We ran DFT-r2SCAN on Ag2Cr2SbS6 in No. 12 and found that its C46 is 2.1 GPa. We ran DFT-HSE06 on TlFe2S3 in No. 11 and found that its calculated electronic band gap is 2.29 eV. When Sc3Pt in No. 63 is calculated with DFT-r2SCAN, the Pt magnetic moment is 0.05 Bohr magnetons. When Li2Ca3Cl8 in Cmce is calculated with r2SCAN+rVV10, the effective mass of electrons along the crystallographic a axis is 0.85 mₑ, the electron effective mass along the b axis is 1.5 mₑ and the c-axis electron effective mass is 1.9 mₑ. When Ba2UCmO6 in No. 225 is calculated with r2SCAN+U, the conduction-band density-of-states effective mass is 6.6 mₑ, the effective density of states in the conduction band at 300 K is 4.3e+20 cm^-3, the spacing of the two lowest conduction bands in the spin channel of the CBM is 0.00 eV, the ΔE from CBM to opposite-spin CBM is 0.22 eV, the hole eff. mass is 45 mₑ and the hole DOS effective mass is 30 mₑ. We ran DFT-r2SCAN on Sc5Co4Ir in No. 123 and found that its DOS(E_F) (with SOC) is 0.25 per eV per atom and its atomization energy per atom with SOC is 4.96 eV/atom. When Fr2ErAgBr6 in No. 225 is calculated with DFT-HSE06 (remark: 4f levels left out), the calculated electronic band gap is 4.46 eV. When FeCu4ZnAl2 in P4/mmm is calculated with DFT-r2SCAN, the PDOS(E_F) of iron 3d orbitals per eV per atom of Fe is 0.46, the PDOS(E_F) of copper 3d orbitals per eV per atom of Cu is 0.063, the PDOS(E_F) of zinc 3d orbitals per eV per atom of Zn is 0.007 and the PDOS(E_F) of aluminum 3p orbitals per eV per atom of Al is 0.26. When BaCu2Se2 in P-3m1 is calculated with DFT-r2SCAN, the formation energy per atom is -0.96 eV/atom. We ran DFT-r2SCAN on LaPd2Au in No. 166 and found that its cell volume per atom is 21.3 A^3/atom. When Au7GaSn2Sb2 in No. 139 is calculated with DFT-r2SCAN, the mean Au Bader volume is 22.2 Å^3, the mean Ga Bader volume is 13.4 Å^3, the mean Sn Bader volume is 25.1 Å^3 and the mean Sb Bader volume is 26.4 Å^3. When SrSeO4 in I41/a is calculated with DFT-r2SCAN, the cell volume per atom is 13.9 A^3/atom. In experiments on SrSeO4 (P21/c), the volume is 14.52 Å³/atom (diffraction). We ran DFT-r2SCAN on HfZr2Pd2Cu2As4 in No. 6 and found that its per-atom electron population of the occupied Cu(3d) states is 9.7, its band center ε_3d − E_F of occupied Cu states is -3.84 eV, its per-atom electron population of the occupied As(4s) states is 1.6, its band center ε_4s − E_F of occupied As states is -12.18 eV, its per-atom electron population of the occupied As(4p) states is 3.8 and its band center ε_4p − E_F of occupied As states is -4.25 eV. We ran DFT-r2SCAN on Ca4TcN5 in No. 79 and found that its mean Ca Bader volume is 12.0 Å^3, its mean Tc Bader volume is 11.2 Å^3 and its mean N Bader volume is 15.8 Å^3. When Ni2Ge(BO3)2 in No. 148 is calculated with r2SCAN+U+rVV10, the C15 is -1.9 GPa. When Y3Pd2Cu4 in No. 12 is calculated with DFT-r2SCAN, the unscreened free-carrier plasma energy ħω_p is 4.61 eV, the minimum unscreened plasma energy over polarizations is 3.80 eV, the lowest plasmon energy is 11.72 eV, the plasmonic quality factor −ε_1/ε_2 at 633 nm is 0.58, the solar absorptance at zero transmittance is 36 % and the visible light transmittance of a 10 nm film is 36 %.